| Formula | Symmetry | System | experimental value | Theory | Remark | Result |
|---|---|---|---|---|---|---|
| CoCuTe3 | C2/m | +1% biaxial strain in the (001) plane | - | rev-vdW-DF2 | - | density of states within about 0.2 eV of the Fermi level 0.820 states/eV per atom; spin polarisation near the Fermi level -23.09 %; largest spin moment on one atom 0.659 μB; energy relative to the unstrained cell 1.583 meV/atom; mean in-plane stress, positive in tension 1.093 GPa |
| orthorhombic AlP3N4 | Imm2 | - | - | PBE+D3(BJ) | doubtful | formation energy 0.06 eV per atom |
| pyrochlore ytterbium titanate | - | biaxially strained by +1.5% in the (001) plane | unstrained Yb2Ti2O7 (Fd-3m): volume 11.68 Å³/atom (diffraction) | PET-OMat-S+D3(BJ) (machine-learned potential) | - | volume 11.6 Å³ per atom |
| tetragonal InBAs2 | P-4m2 | +4.5% biaxial strain parallel to (001), zero out-of-plane strain | - | LDA | - | lowest optical phonon at the zone centre (negative if imaginary) 84.99 cm⁻¹ |
| tetragonal Cs2SnCdI6 | P4/m | - | - | PBE | - | formation energy -1.09 eV per atom |
| tetragonal RuNiCu | I4mm | - | - | MACE-MPA-0 (machine-learned potential) | - | shear modulus (Hill average) 81.81 GPa; Young's modulus (Hill average) 215.0 GPa; elastic constant C11 291.6 GPa; elastic constant C12 131.7 GPa; elastic constant C13 158.9 GPa; elastic constant C33 254.9 GPa |
| TlInP2 | R3m | +1% biaxial strain in the (11-20) plane | - | MACE-MPA-0+D3(BJ) (machine-learned potential) | without LO-TO splitting | highest zone-center phonon 317 cm⁻¹ |
| rhombohedral VO (vanadium monoxide) | R-3m | +1% strain applied along the [0001] axis | - | PBE+U | - | magnetic moment 0.00 μB per atom |
| monoclinic TiPtIr2Si4 | Pm | - | - | PBE | doubtful: it includes the strain energy of another functional's geometry | formation energy -0.60 eV per atom |
| rutile germanium dioxide | - | - | shear modulus 150 GPa (tetragonal), Young's modulus 378 GPa (tetragonal, isotropic average), C11 337.2 GPa (rutile structure, 298 K), C13 187.4 GPa (single crystal, ultrasonics), C33 599.4 GPa (rutile structure, 298 K), C44 161.5 GPa (rutile structure, 298 K) | PBEsol | - | shear modulus (Hill average) 133.9 GPa; Young's modulus (Hill average) 339.1 GPa; elastic constant C11 302.0 GPa; elastic constant C13 174.7 GPa; elastic constant C33 554.6 GPa; elastic constant C44 145.4 GPa |
| hexagonal ZrFe6Ge6 | P6/mmm | magnetic moments reversed on every other (0001) plane | ZrFe6Ge6 (P6/mmm): ordered moment 1.96 μB (for Fe, 2 K, powder neutron diffraction) | LDA | - | density of states within about 0.4 eV of the Fermi level 0.848 states/eV per atom; largest spin moment on one atom 1.847 μB |
| monoclinic ordered Sn0.125Si0.875 | Pm | biaxially strained by -1.5% in the (001) plane | - | PET-MAD-S 1.6 (machine-learned potential) | - | energy relative to the unstrained cell 4.180 meV/atom; mean in-plane stress, positive in tension -2.089 GPa |
| Co3Cu3Cd2N2 | P-4m2 | +1.6% biaxial strain in the (001) plane | - | HSE03 | - | magnetic moment 0.47 μB per atom |
| rhombohedral CdTiN2 | R-3m | biaxially strained by +1.6% in the (0001) plane | - | HSEsol | - | calculated smallest direct gap 2.134 eV |
| ferroelectric orthorhombic hafnium oxide | - | -1% strain applied along the [100] axis | - | PET-MAD-S 1.6 (machine-learned potential) | - | energy relative to the unstrained cell 1.165 meV/atom; uniaxial stress, positive in tension -3.336 GPa |
| orthorhombic CsPbBr3 | Pnma | -1.2% biaxial strain in the (001) plane | - | PBEsol | - | energy relative to the unstrained cell 1.033 meV/atom; mean in-plane stress, positive in tension -0.370 GPa |